crystal & space group & case & functional & remark & calculated lowest direct bandgap [eV] & experimental value \\
\hline
Ba2ZrSnO6 & P4/mmm & +1% uniaxial strain along [100], other dimensions held & rSCAN & - & 3.184 & unstrained BaZr0.5Sn0.5O3 (alloy, Pm-3m): band gap 4.2 eV (UV-vis diffuse reflectance at room temperature) \\
ordered Ga$_{0.5}$Al$_{0.5}$N & P3m1 & (0001) in-plane biaxial strain of -1.6% & r2SCAN & - & 3.442 & - \\
Tl$_2$Te$_5$ & I4/m & - & LDA & - & 0.185 & - \\
Li$_6$SbBi & R$\bar{3}$m & - & PBEsol & - & 1.223 & - \\
WMoSSe$_3$ & P3m1 & (0001) in-plane biaxial strain of -0.75% & LDA & - & 1.564 & - \\
InB$_2$N$_3$ & C2/m & - & HSE06 & doubtful: the cells may differ in a second way, such as a distortion that only some of them made, so their differences needn't come from the stated change & 1.449 & - \\
ordered Mg$_{0.5}$Zn$_{0.5}$O & Pm & +2% biaxial strain in (010), no Poisson relaxation & HSE06@PBE & - & 3.375 & Mg0.5Zn0.5O (alloy, P63mc): band gap 4.5 eV (film) \\
Mg$_3$B$_2$O$_6$ & Pnnm & (010) in-plane biaxial strain of -4.5% & SCAN & - & 6.534 & - \\
ordered AlP$_{0.25}$As$_{0.75}$ & Amm2 & fixed Ga$_4$PAs$_3$ cell & HSEsol & - & 2.065 & - \\
ordered In$_{0.75}$Ga$_{0.25}$P & Pmm2 & (001) in-plane biaxial strain of +3% & HSE06@PBE & - & 1.209 & In0.75Ga0.25P (P63mc): band gap 1.6 eV (nanostructure, 10 K, photoluminescence assigned to band-to-band emission) \\
BeZnSTe & Cm & - & PW91 & - & 1.780 & - \\
GaBO$_3$ & R$\bar{3}$c & fixed InBO$_3$ cell & PBE & - & 1.659 & - \\
Na3As-type Rb$_3$Sb & - & (0001) in-plane biaxial strain of +1.2% & rSCAN & - & 0.493 & unstrained Rb3Sb (β, Fm-3m): band gap 1.0 eV \\
ZrSe$_2$ & P$\bar{3}$m1 & +2% [1$\bar{1}$00] uniaxial strain, lateral dimensions fixed & PBE+D3(BJ) & doubtful: the gap is so narrow that the bands may be crossed or inverted & 0.814 & unstrained ZrSe2 (P-3m1): smallest direct gap 1.61 eV \\
AuAlSSe & Cc & - & r2SCAN & - & 2.325 & - \\
Li$_2$TaNbO$_6$ & R3 & - & PBEsol & - & 3.417 & - \\